Simulation summary

formula; symmetry; case; observed; functional; remark; mean atomic volume [Å^3/atom]
W3Au; Pm-3n; +0.8% uniaxial strain along [111]; -; HSE06 hybrid DFT; -; 15.9
C28H20F4N6; P21/m; -; volume 10.20 Å³/atom (100 K, diffraction); optPBE-vdW; doubtful: the cell isn't fully relaxed; 10.2
ZnBa2SeO6; Fm-3m, No. 225; +2.4% axial strain in the [001] direction; -; r2SCAN meta-GGA; -; 12.8
TaLa3S7; Cmcm, No. 63; -; -; r2SCAN meta-GGA; -; 24.3
Al5PdY; P4/mmm, No. 123; +0.5% axial strain in the [100] direction; -; r2SCAN+D3(BJ)-ATM; -; 18.1
CS14; R-3m; -; volume 25.30 Å³/atom (diffraction); HSE06+D3; -; 27.9
Sn4HgSe5; R-3m, No. 166; -; -; r2SCAN meta-GGA; -; 26.5
GaIrRuMn; R3m, No. 160; -; -; DFT (PBEsol); -; 13.2
Ga2V6C; I4/mmm, No. 139; -; -; DFT (PBEsol); -; 12.6
Mn5Pt6Co; Cmmm, No. 65; -; -; DFT (PBEsol); -; 13.9
fcc Au; -; +0.75% equibiaxial strain in (111); unstrained Au (Fm-3m): volume 16.96 Å³/atom (diffraction); EAM (force field); -; 17.1
AlGaCu2S4; I-4, No. 82; -3% axial strain in the [110] direction; -; r2SCAN meta-GGA; -; 18.2